| crystal | space group | system | method | ionisation energy [eV] | experiment |
|---|---|---|---|---|---|
| Rb2TiF6(0001) surface | P-3m1 | - | r2SCAN+U+rVV10 | 8.2 | - |
| CaCuGe2O6(010) surface | C2/c | - | r2SCAN+U+rVV10 | 7.1 | - |
| TlUVO6(100) surface | P21/c | - | r2SCAN | 6.8 | - |
| Sr2Ta2O7(010) surface | Cmcm | - | r2SCAN | 6.7 | - |
| LiTi2N3(010) surface | Fddd | - | r2SCAN | 4.6 | - |
| La3GaOS5(001) surface | Pnma | - | r2SCAN | 6.7 | - |
| CeSn3O8(211) surface | P2/c | - | r2SCAN | 7.2 | - |
| ZnTiN2 | Pna21 | (110) surface | r2SCAN+rVV10 | 4.9 | - |
| PbSiC2(100) surface | Pna21 | - | r2SCAN | 4.7 | - |
| AgBiS2 | Pnma | (001) surface | r2SCAN+rVV10 | 5.9 | - |
| cubic SrTiO3(211) surface | - | - | r2SCAN | 6.7 | SrTiO3 (cubic perovskite, Pm-3m): ionisation energy 7.5 eV ((001) face, photoelectron spectroscopy) |
| BiCuO2(001) surface | P21/m | - | r2SCAN+U+rVV10 | 4.8 | - |